Nd3CoGaSe7 (P63): calculated and measured properties

Lattice constant c: experiment: 6.427 Å (powder XRD) | calculated: GGA-PBE 6.592 Å
Lattice constant a: experiment: 10.23 Å (powder XRD) | calculated: GGA-PBE 10.21 Å